First-principles data

Task: estimate the HSE06@PBE result for LaYO3 (lanthanum yttrium oxide) in No. 156.
Answer: calculated energy band gap 5.92 eV

Q: What does HSE06 give for YScInN3 in P3m1 (+3% biaxial strain in the (0001) plane)?
A: The calculated energy band gap is 2.31 eV.

Task: estimate the PBEsol result for ordered ZnS0.625Se0.375 in No. 156 ([1-100] axis strained uniaxially by +2%).
Answer: calculated energy band gap 1.32 eV

Task: estimate the PBEsol result for ordered W0.5Mo0.5Co3 in No. 187 ((0001)-plane biaxial strain: +0.5%).
Answer: calculated energy band gap 0.00 eV

Task: estimate the HSE06@PBE result for NaLiAsPN4 in I-4 (+1.5% uniaxial strain along [001], other dimensions held).
Answer: calculated energy band gap 5.38 eV

Task: estimate the HSE06 result for a sheet of ordered W0.5Mo0.5SSe.
Answer: calculated energy band gap 2.29 eV

Q: What does PBE give for EuTa2O6 in No. 123 ((001)-plane biaxial strain: -2.4%, cell clamped out of plane)?
A: The calculated energy band gap is 0.00 eV.

Task: estimate the HSE06@PBE result for PbSe in Cmcm (at 3 GPa) (remark: doubtful: the k-points may have missed a band edge, or a crossing of bands).
Answer: calculated energy band gap 1.02 eV
In experiments on PbSe (Fm-3m) at ambient pressure, the band gap is 0.26 eV (295 K, optical absorption edge).

Q: What does MS2 give for cubic Laves phase Au2Pb ((001)-plane biaxial strain: -0.8%)?
A: The calculated energy band gap is 0.00 eV.
When unstrained Au2Pb (Fd-3m) is measured, the band gap is 0 eV (a metal, no gap).

Q: What does PBE+D2 give for CuAlCl2Br2 in Cm (+2% uniaxial strain along [010])?
A: The calculated energy band gap is 1.50 eV.
Experimentally, unstrained CuAlCl2Br2 (alloy, P-42c) has an optical gap of 4.39 eV (diffuse reflectance onset).

Task: estimate the PBE result for ordered Mg0.6Zn0.4O in No. 12 ([001] axis strained uniaxially by +3%).
Answer: calculated energy band gap 2.31 eV

Q: What does r2SCAN give for AlInGa6Sb6As2 in Imm2 (-0.8% uniaxial strain along [010])?
A: The calculated energy band gap is 0.00 eV.

Task: estimate the PBEsol result for NaAgB2H8 in P3m1.
Answer: calculated energy band gap 3.38 eV

Q: What does optB88-vdW give for LiHTa2O6 in No. 146 (at 10 GPa)?
A: The calculated energy band gap is 3.30 eV.

Q: What does HSE06@PBE give for 3C-silicon carbide in No. 216 ((001)-plane biaxial strain: +4.5%, cell clamped out of plane)?
A: The calculated energy band gap is 1.87 eV.
When unstrained SiC (β (cubic, diamond-type), F-43m) is measured, the band gap is 2.2 eV.

Q: What does r2SCANh give for LaInO3 (lanthanum indate) in No. 167?
A: The calculated energy band gap is 4.50 eV.

Q: What does PBE give for CoIr2Si6 in No. 164 (in the CoNi2Si6 lattice)?
A: The calculated energy band gap is 0.00 eV.

Task: estimate the PBE0@PBE result for antifluorite potassium hexabromoplatinate(IV) (+1.2% shear deformation between [110] and [001]).
Answer: calculated energy band gap 2.78 eV

Q: What does PBEsol give for Hf3SnO8 in Pmm2?
A: The calculated energy band gap is 2.80 eV.

Q: What does LDA give for Sn3PO4F3 in R3?
A: The calculated energy band gap is 3.67 eV.
When Sn3PO4F3 (R3) is measured, the band gap is 4.31 eV (powder, 295 K, diffuse reflectance).

Task: estimate the vdW-DF-cx result for TaMnRuAl in No. 216 ((001)-plane biaxial strain: -1.5%).
Answer: calculated energy band gap 0.00 eV

Q: What does PBEsol give for Fe2Co4InPb in No. 166?
A: The calculated energy band gap is 0.00 eV.

Task: estimate the PBE result for Nb2VRe in No. 10.
Answer: calculated energy band gap 0.00 eV

Task: estimate the LDA+SOC result for SnPtTe4 in P-3m1.
Answer: calculated energy band gap 0.00 eV

Q: What does B3LYP give for SrY2Si2 in P4mm (-1% uniaxial strain along [001]) (remark: doubtful: the step to a band edge, which was taken from another method's bands, may not hold here)?
A: The calculated energy band gap is 0.98 eV.

Q: What does GW (G₀W₀@PBE) give for B1 sodium bromide (at 4 GPa)?
A: The calculated energy band gap is 6.86 eV.
Measurements on NaBr (Fm-3m) at ambient pressure find a band gap of 7.1 eV.

Task: estimate the LDA result for Pb3S2Te in No. 139 (-1.5% axial strain along [001] at fixed cross-section).
Answer: calculated energy band gap 0.00 eV

Task: estimate the HSE06@PBE result for GaAlO3 in Cm (-1.5% biaxial strain in the (001) plane).
Answer: calculated energy band gap 5.20 eV
Measurements on GaAlO3 (alloy, R-3c) find a band gap of 6.45 eV (film, XPS energy-loss onset).

Q: What does r2SCAN give for Ta2CN in No. 44?
A: The calculated energy band gap is 0.00 eV.

Q: What does PBEsol give for Ag4BN2Cl in No. 123?
A: The calculated energy band gap is 0.19 eV.

Q: What does PBE0@PBE give for alpha-quartz SiO2 in P3221?
A: The calculated energy band gap is 8.29 eV.
In experiments on it, the band gap is 8.9 eV (hexagonal, direct).

Task: estimate the PBE result for Li2NbBiO6 in No. 146 (R3 ordering, 60% unlike pairs).
Answer: calculated energy band gap 1.62 eV